| formula | symmetry | case | experiment | method | remark | result |
|---|---|---|---|---|---|---|
| NiPb3P4 | I-42m, tetragonal | at 4 GPa | - | WC | - | computed band gap 0.00 eV |
| NbWS4 | - | sheet, +2% uniaxial strain in its plane, at right angles to a shortest lattice vector, other dimensions held | - | GFN1-xTB (tight binding) | - | density of states within about 0.2 eV of the Fermi level 0.829 states/eV per atom; energy relative to the unstrained cell 3.235 meV/atom; uniaxial stress, positive in tension 1.456 N/m |
| NbVC | P3m1, trigonal | biaxially strained by +4.5% in the (11-20) plane | - | PBE | - | density of states within about 0.2 eV of the Fermi level 0.530 states/eV per atom |
| PbGeCS | P3m1, trigonal | biaxially strained by -1% in the (0001) plane | - | PBE+D3(BJ) | - | energy relative to the unstrained cell 3.208 meV/atom; mean in-plane stress, positive in tension -2.491 GPa |
| Y3InN4 | C2/m, monoclinic | - | - | PBE | - | static dielectric constant 53.7 |
| rhombohedral MoS2 | - | - | - | PBE | - | computed band gap 0.75 eV |
| TiTaN2 | P-6m2, hexagonal | - | - | PET-MAD-S 1.6 (machine-learned potential) | - | volume 10.0 Å³/atom |
| Li2ZnCrF7 | Ima2, orthorhombic | - | - | PBE+U | - | volume 12.6 Å³/atom |
| Al2AsSb | R3m, rhombohedral | - | - | r2SCAN | - | hole mass (harmonic mean over directions) 0.227 m_e |
| Ru5Cu3 | Im-3m, cubic | at 4 GPa | - | PBEsol | - | lattice constant a 5.880 Å; density 11.37 g/cm³; mean distance to the nearest neighbour 2.546 Å; shortest distance from Ru to its first shell of neighbours 2.546 Å; longest distance from Ru to its first shell of neighbours 2.546 Å; change in volume -1.490 % |
| LaTaO4 | P2/c, monoclinic | shear strain of +2.25% between the [001] and [010] directions | - | PBE | - | hole mass (harmonic mean over directions) 1.918 m_e; energy relative to the unstrained cell 1.407 meV/atom; shear stress 1.426 GPa |
| CrCl2 | Pnn2, orthorhombic | biaxially strained by -1.6% in the (001) plane | unstrained CrCl2 (Pnnm): volume = 22.88 Å³/atom (diffraction) | PBEsol | - | volume 21.0 Å³/atom |
| Zr3Hf2O10 | C2/m | - | - | SCAN | doubtful | hole mass (harmonic mean over directions) 0.709 m_e |
| HfSnO4 | Cmmm | -2.4% uniaxial strain along [100] | - | GW (G₀W₀@PBEsol) | - | computed smallest direct gap 4.195 eV |
| CoCuAl2 | P4mm, tetragonal | - | - | LDA | - | density of states within about 0.2 eV of the Fermi level 0.509 states/eV per atom; mean Fermi velocity 3.846 10⁵ m/s; spin polarisation near the Fermi level -9.03 %; largest spin moment on one atom 0.518 μB |
| Zr4Si3Ge | P2/m, monoclinic | - | - | PET-MAD-S 1.6 (machine-learned potential) | - | volume 18.8 Å³/atom |
| InGa2AlO6 | Cm, monoclinic | at 6 GPa | - | PBE | - | electron effective mass 0.24 m_e |
| Sn3N2P2 | P21/m, monoclinic | - | - | PBEsol | - | density 5.303 g/cm³; mean distance to the nearest neighbour 2.200 Å; lattice constant a 8.142 Å; lattice constant b 3.924 Å; lattice constant c 9.367 Å; β of the conventional cell 111.0 ° |
| Y3Sc4N7 | R3m, rhombohedral | - | - | PBE | - | formation energy -1.79 eV/atom |
| Al2NP | P3m1, trigonal | - | - | PBE | - | shear modulus (Hill average) 51.37 GPa; Young's modulus (Hill average) 133.1 GPa; elastic constant C11 165.6 GPa; elastic constant C12 84.75 GPa; elastic constant C13 62.37 GPa; elastic constant C33 231.7 GPa |
| MnRhNiSn | F-43m | +3% biaxial strain in the (111) plane | - | PET-OMat-S (machine-learned potential) | - | energy relative to the unstrained cell 22.46 meV/atom; mean in-plane stress, positive in tension 7.802 GPa |
| HfTaN2 | P-6m2 | - | - | PBEsol | - | density of states within about 0.2 eV of the Fermi level 0.329 states/eV per atom; mean Fermi velocity 4.860 10⁵ m/s |
| GaVTe4 | P2/m, monoclinic | - | - | r²SCAN+D3(BJ) | - | computed band gap 0.00 eV |
| SiGe | P21/m | +2% biaxial strain in the (001) plane | - | Tersoff (force field) | - | energy relative to the unstrained cell 9.690 meV/atom; mean in-plane stress, positive in tension 3.538 GPa |
| LaScO3 | P3m1, trigonal | - | - | LDA | - | formation energy -3.68 eV/atom |
| TlGaSeTe | Fmmm, orthorhombic | -2% axial strain in the [100] direction | - | PBE | - | volume 29.8 Å³/atom |
| In2Ga2Se3Te | P3m1, trigonal | - | - | PET-MAD-S 1.6+D3(BJ) (machine-learned potential) | - | formation energy -0.59 eV/atom |
| rock salt InP | - | - | InP (F-43m): volume = 25.03 Å³/atom (diffraction) | PBEsol | - | volume 20.3 Å³/atom |
| TaNbTiN3 | P-62m | - | - | PBEsol | - | formation energy -1.49 eV/atom |
| HfNbN2 | Pmmn, orthorhombic | - | - | PW91 | doubtful: it includes the strain energy of another functional's geometry | energy relative to the P-6m2 order -26.29 meV/atom |
| Y4Sc3InN8 | P2/m | - | - | PBEsol | doubtful | electron effective mass 0.22 m_e |
| hexagonal diamond Si | - | +1.2% axial strain in the [1-100] direction | - | PBE | - | energy relative to the unstrained cell 1.487 meV/atom; uniaxial stress, positive in tension 1.948 GPa |